DFT results

Ta2Si (312) [I4/mcm] | DFT (r2SCAN) | γ_surf: 2.80 J/m2
Ca4Rh7Bi6 [Im-3m] | DFT (r2SCAN) | mass density: 9.89 g cm⁻³ | formation energy ΔEcp relative to the most competing phases: -54 meV/atom | cohesive energy: 4.08 eV per atom | total DOS at the Fermi energy: 0.36 per eV per atom
ErRb3F6 [Fm-3m] | r²SCAN+rVV10 (remark: 4f levels left out) | computed energy band gap: 6.61 eV
ScTe [P63/mmc] | DFT (r2SCAN) | mass density: 5.64 g cm⁻³ | formation energy ΔEcp relative to the most competing phases: 19 meV/atom | cohesive energy: 4.47 eV per atom | total DOS at the Fermi energy: 0.59 per eV per atom [experiment: ScTe (hexagonal, P63/mmc): density 5.65 g/cm³ (298 K)]
Sn2Cd2Sb3P (001) [C2] | r²SCAN+rVV10 | γ_surf: 0.57 J/m2
Ti5CO2N2 [R-3m] | DFT (r2SCAN) | formation energy per atom: -2.08 eV per atom
ZrCuKSe3 [Cmcm] | hybrid DFT (HSE06) | computed direct gap Eg^dir: 1.04 eV | mass density: 4.85 g cm⁻³ | formation energy ΔEcp relative to the most competing phases: -47 meV/atom [experiment: band gap 0.9 eV (powder, diffuse reflectance)]
HI3 (-111) [P-1] | r²SCAN+rVV10 | γ_surf: 0.21 J/m2